Computed values

Cd3BN3 (P4/mmm) by DFT-PBEsol (remark: without LO-TO splitting) => top zone-centre optical mode 1667 cm⁻¹
β-InSe, at a pressure of 1 GPa by B1WC => calculated minimum direct band gap 1.216 eV [measured: InSe (P63/mmc): band gap 1.34 eV (as the energy of the lowest free exciton, at 17 K, by optical absorption, on a single crystal)]
C12H8AgN5O3 (C2) by r2SCAN+rVV10 (remark: doubtful: it includes the strain energy of another functional's geometry) => heat of formation 0.00 eV atom⁻¹
Zn$_3$Hg$_5$Se$_4$Te$_4$ (P3m1), Cm site ordering, fraction of unlike pairs = 50% by DFT (LDA) (remark: doubtful: it includes the strain energy of another functional's geometry) => E − E(Cm order, 58% unlike pairs) -9.385 meV atom⁻¹